First-principles data

Co3Cu3Sn2 [R-3m]; DFT-PBEsol; electronic density of states near the Fermi level (within about 0.2 eV): 0.700 states/eV per atom; spin polarisation of the electronic states near the Fermi level: -44.77 %; largest local spin magnetic moment μ_spin: 1.482 μ_B
Sc2InGaO6 [P-6m2]; MACE-MPA-0+D3(BJ) (machine-learned potential); minimum optical phonon frequency ω_min at the Γ point (imaginary modes negative): -133.9 1/cm
CsPt2Se3 [R-3m], at p = 2 GPa; DFT-PBEsol; volume per atom: 26.3 Å³ per atom
PtNi7Ge2Si6 [Pm]; MACE-MPA-0 (machine-learned potential); heat of formation: -0.47 eV/atom
MgIn2HfO6 [P-3m1]; DFT-PBEsol; static relative permittivity: 19.5
LiBeAs [P4/nmm], -1% uniaxial strain along [100]; DFT (LDA); computed E_gap: 0.88 eV
W4Se5Te3 [P3m1], -0.5% uniaxial strain along [1-100]; DFT (LDA) (remark: doubtful); effective mass of electrons: 0.44 m_e
HfZr5N6 [Pmmm], shear strain of +5.4% between the [010] and [100] directions; DFT-PBEsol; electronic density of states near the Fermi level (within about 0.4 eV): 0.310 states/eV per atom; energy relative to the unstrained structure: 13.70 meV per atom; shear stress τ: 6.779 GPa
CuBiTeSe [Pmc2_1], biaxially strained by +3% in the (100) plane; DFT-PBE (remark: doubtful); electronic density of states near the Fermi level (within about 0.2 eV): 0.095 states/eV per atom
SnGeSeTe, 2D form, uniaxial Δa/a_0 = +0.8%, with a the shortest lattice vector; rev-vdW-DF2 (remark: doubtful); ionization energy: 4.09 eV
ordered InSb0.75P0.25 [P-43m]; AM05; isotropic shear modulus μ (Hill approximation): 22.61 GPa; Young's modulus (Voigt–Reuss–Hill average): 58.07 GPa; elastic stiffness coefficient c11: 65.81 GPa; elastic stiffness coefficient c12: 34.33 GPa; elastic stiffness coefficient c44: 28.82 GPa
ordered HgSe0.5Te0.5 [R-3m]; MACE-MPA-0 (machine-learned potential); heat of formation: -0.05 eV/atom
CsGeI3 [R3m], +1% biaxial strain in the (11-20) plane; DFT-r2SCAN (remark: without LO-TO splitting); maximum zone-center phonon frequency (no LO-TO splitting): 161 1/cm
ZnMn2S4 [Fd-3m]; revPBE; electronic density of states near the Fermi level (within about 0.4 eV): 0.496 states/eV per atom; spin polarisation of the electronic states near the Fermi level: -83.40 %; largest local spin magnetic moment μ_spin: 1.972 μ_B
Ta3C2 [P6_3/mmc]; DFT-PBE; volume per atom: 13.3 Å³ per atom
β-Si3N4, uniaxial strain ε = +3.6% along [1-100]; DFT-PBE; volume per atom: 10.8 Å³ per atom [experimental value: unstrained Si3N4 (P63/m): volume 10.39 Å³/atom (200 K, diffraction)]
ordered GaP0.75As0.25 [Amm2], uniaxial strain ε = +2.25% along [100]; DFT-r2SCAN; minimum optical phonon frequency ω_min at the Γ point (imaginary modes negative): 73.99 1/cm; average high-frequency dielectric constant: 9.941; orientationally averaged refractive index in the long-wavelength limit: 3.153
WS2, 2D form, biaxial strain ε_∥ = +2%; DFT-r2SCAN; computed direct gap E_g,dir: 1.684 eV
In2GaAlS6 [R3], ordered, space group R3, 62% unlike pairs; HSE06@PBE; computed E_gap: 1.75 eV
LiNbO3 [C2/m], -0.75% biaxial strain in the (010) plane; DFT-PBE; volume per atom: 12.5 Å³ per atom [experimental value: unstrained LiNbO3 (R3c): volume 10.61 Å³/atom (293 K, diffraction)]
PbSi3C4 [Cm]; DFT-PBEsol; heat of formation: 0.33 eV/atom
BaCd3Se4 [Pm-3m]; MACE-MPA-0 (machine-learned potential); volume per atom: 27.8 Å³ per atom
AgHgSbS3 [Cc], cell parameters taken from AgHgAsS3; HSE06@PBE; computed direct gap E_g,dir: 2.174 eV
MgBNi3 [Pm-3m], cell parameters taken from MgCNi3; revPBE; net magnetization: 0.00 μ_B/atom